First-principles data

[r²SCAN] BaGeTeO6 (P-6c2): strongest Raman line = 712 cm-1, strongest Raman line percent of area = 74, strongest Raman line efficiency = 260 ×10⁻⁹ per cm per sr, total Raman efficiency = 360 ×10⁻⁹ per cm per sr, mean electronic permittivity = 3.26
[r2SCAN+rVV10 and r2SCAN] ordered Cd₀.₂₅Zn₀.₇₅Te (P4̄3m): strongest Raman line = 146 cm-1, strongest Raman line percent of area = 66, strongest Raman line efficiency = 62 ×10⁻⁹ per cm per sr, total Raman efficiency = 94 ×10⁻⁹ per cm per sr, mean electronic permittivity = 7.78
[r²SCAN] Bi₂Ge₃O₉ (P6₃/m): strongest Raman line = 70 cm-1, strongest Raman line percent of area = 25, strongest Raman line efficiency = 350 ×10⁻⁹ per cm per sr, total Raman efficiency = 1400 ×10⁻⁹ per cm per sr, mean electronic permittivity = 3.73
[r²SCAN] Ca2TiO4 (Pnma): strongest Raman line = 750 cm-1, strongest Raman line percent of area = 37, strongest Raman line efficiency = 110 ×10⁻⁹ per cm per sr, total Raman efficiency = 290 ×10⁻⁹ per cm per sr, mean electronic permittivity = 3.26
[r²SCAN] pyrochlore Y2Ti2O7 (Fd-3m): strongest Raman line = 307 cm-1, strongest Raman line percent of area = 64, strongest Raman line efficiency = 640 ×10⁻⁹ per cm per sr, total Raman efficiency = 990 ×10⁻⁹ per cm per sr, mean electronic permittivity = 5.38
[r2SCAN+rVV10 and r2SCAN] GaScBa₂S₅ (Cmc2₁): strongest Raman line = 378 cm-1, strongest Raman line percent of area = 10, strongest Raman line efficiency = 150 ×10⁻⁹ per cm per sr, total Raman efficiency = 1500 ×10⁻⁹ per cm per sr, mean electronic permittivity = 5.36
[r2SCAN+rVV10 and r2SCAN] ordered Mg₀.₅Cd₀.₅Te (P3m1): strongest Raman line = 103 cm-1, strongest Raman line percent of area = 63, strongest Raman line efficiency = 3300 ×10⁻⁹ per cm per sr, total Raman efficiency = 5200 ×10⁻⁹ per cm per sr, mean electronic permittivity = 7.72
[r²SCAN] tetragonal Cu₂BaS₂: strongest Raman line = 82 cm-1, strongest Raman line percent of area = 48, strongest Raman line efficiency = 8200 ×10⁻⁹ per cm per sr, total Raman efficiency = 17000 ×10⁻⁹ per cm per sr, mean electronic permittivity = 8.38
[r²SCAN] alpha-Y₂Si₂O₇: strongest Raman line = 384 cm-1, strongest Raman line percent of area = 6, strongest Raman line efficiency = 9.7 ×10⁻⁹ per cm per sr, total Raman efficiency = 160 ×10⁻⁹ per cm per sr, mean electronic permittivity = 3.29
[r2SCAN+rVV10 and r2SCAN] AgCaSb (P6₃mc): strongest Raman line = 148 cm-1, strongest Raman line percent of area = 45, strongest Raman line efficiency = 8700 ×10⁻⁹ per cm per sr, total Raman efficiency = 19000 ×10⁻⁹ per cm per sr, mean electronic permittivity = 13.72
[r²SCAN] Ca2SiS4 (Pnma): strongest Raman line = 398 cm-1, strongest Raman line percent of area = 39, strongest Raman line efficiency = 200 ×10⁻⁹ per cm per sr, total Raman efficiency = 510 ×10⁻⁹ per cm per sr, mean electronic permittivity = 4.08
[r²SCAN] Mg2ZnSe2S (Cmc21): strongest Raman line = 225 cm-1, strongest Raman line percent of area = 17, strongest Raman line efficiency = 17 ×10⁻⁹ per cm per sr, total Raman efficiency = 100 ×10⁻⁹ per cm per sr, mean electronic permittivity = 4.62
[r2SCAN+rVV10 and r2SCAN] TaBaRbS₄ (Pnma): strongest Raman line = 469 cm-1, strongest Raman line percent of area = 33, strongest Raman line efficiency = 760 ×10⁻⁹ per cm per sr, total Raman efficiency = 2300 ×10⁻⁹ per cm per sr, mean electronic permittivity = 4.40
[r²SCAN] inverse spinel SnZn₂O₄ (Imma): strongest Raman line = 648 cm-1, strongest Raman line percent of area = 58, strongest Raman line efficiency = 160 ×10⁻⁹ per cm per sr, total Raman efficiency = 270 ×10⁻⁹ per cm per sr, mean electronic permittivity = 4.08; vs measured: SnZn2O4 (Fd-3m): electronic permittivity 4.06 (film, optical reflectance)
[r²SCAN] Hf₇Ca₂O₁₆ (R3̄): strongest Raman line = 283 cm-1, strongest Raman line percent of area = 14, strongest Raman line efficiency = 48 ×10⁻⁹ per cm per sr, total Raman efficiency = 350 ×10⁻⁹ per cm per sr, mean electronic permittivity = 4.23
[r²SCAN] BaSiB₂Se₆ (P1): strongest Raman line = 226 cm-1, strongest Raman line percent of area = 16, strongest Raman line efficiency = 600 ×10⁻⁹ per cm per sr, total Raman efficiency = 3700 ×10⁻⁹ per cm per sr, mean electronic permittivity = 6.35
[r²SCAN] Cu2GaAlSe4 (I-4): strongest Raman line = 184 cm-1, strongest Raman line percent of area = 51, strongest Raman line efficiency = 6500 ×10⁻⁹ per cm per sr, total Raman efficiency = 13000 ×10⁻⁹ per cm per sr, mean electronic permittivity = 8.10; vs measured: CuAl0.5Ga0.5Se2 (alloy, I-42d): electronic permittivity 6.48 (single crystal, in the basal plane, from reflectivity at 3000-4000 cm-1, infrared reflectivity)
[r²SCAN] BiSrSbO₆ (P3̄1c): strongest Raman line = 586 cm-1, strongest Raman line percent of area = 73, strongest Raman line efficiency = 670 ×10⁻⁹ per cm per sr, total Raman efficiency = 920 ×10⁻⁹ per cm per sr, mean electronic permittivity = 3.67
[r²SCAN] Ti₂ZrO₆ (P1): strongest Raman line = 629 cm-1, strongest Raman line percent of area = 6, strongest Raman line efficiency = 220 ×10⁻⁹ per cm per sr, total Raman efficiency = 3600 ×10⁻⁹ per cm per sr, mean electronic permittivity = 5.91
[r²SCAN] ordered BeSnAs₁.₅P₀.₅ (C2): strongest Raman line = 200 cm-1, strongest Raman line percent of area = 33, strongest Raman line efficiency = 12000 ×10⁻⁹ per cm per sr, total Raman efficiency = 37000 ×10⁻⁹ per cm per sr, mean electronic permittivity = 11.05
[r²SCAN] GaInCaF₆ (P312): strongest Raman line = 506 cm-1, strongest Raman line percent of area = 56, strongest Raman line efficiency = 66 ×10⁻⁹ per cm per sr, total Raman efficiency = 120 ×10⁻⁹ per cm per sr, mean electronic permittivity = 2.42
[r²SCAN] CdZn4S5 (P3m1): strongest Raman line = 346 cm-1, strongest Raman line percent of area = 39, strongest Raman line efficiency = 79 ×10⁻⁹ per cm per sr, total Raman efficiency = 200 ×10⁻⁹ per cm per sr, mean electronic permittivity = 5.43; vs measured: Cd0.2Zn0.8S (alloy): electronic permittivity 5.1 (infrared reflection)
[r²SCAN] InIrZrMg (F4̄3m): strongest Raman line = 174 cm-1, strongest Raman line percent of area = 71, strongest Raman line efficiency = 6600 ×10⁻⁹ per cm per sr, total Raman efficiency = 9400 ×10⁻⁹ per cm per sr, mean electronic permittivity = 18.60
[r2SCAN+rVV10 and r2SCAN] Tl3TaSe4 (I-43m): strongest Raman line = 98 cm-1, strongest Raman line percent of area = 81, strongest Raman line efficiency = 8200 ×10⁻⁹ per cm per sr, total Raman efficiency = 10000 ×10⁻⁹ per cm per sr, mean electronic permittivity = 7.24